DFT results

Crystal  Space group  Case  Method  Calculated electronic band gap [eV]  experiment
Mo4CuAl3  P3m1  on the lattice of Ti4CuAl3  HISS+SOC  0.00  -
In$_{3}$Al$_{2}$P$_{2}$Sb$_{3}$  R3m  fixed In$_{3}$Al$_{2}$As$_{2}$Sb$_{3}$ cell  SOGGA11  0.00  -
r-BN  R3m  +1% biaxial strain in the (0001) plane  DD-RSH-CAM  6.37  unstrained BN (3-layer polytype, R3m): optical gap = 5.95 eV (8 K, micro-photoluminescence)
In$_{6}$PSb$_{5}$  C222  -  GGA-PBEsol  0.00  -
MgZn$_{4}$Se$_{5}$  I$\bar{4}$  -  r2SCAN+D3(BJ)-ATM  2.20  -
Sn$_{3}$Pb$_{5}$O$_{12}$  P1  +1% biaxial (001) strain at constant perpendicular cell length  HSE  1.65  -
LiNbO3-type LiTaO$_{3}$  -  +1.6% biaxial (10$\bar{1}$0) strain at constant perpendicular cell length  r2SCAN+D3(BJ)  4.24  unstrained LiTaO3 (R3c): band gap = 4.7 eV
MoPd2  I4/mmm  on the lattice of TaPd2  TM  0.00  -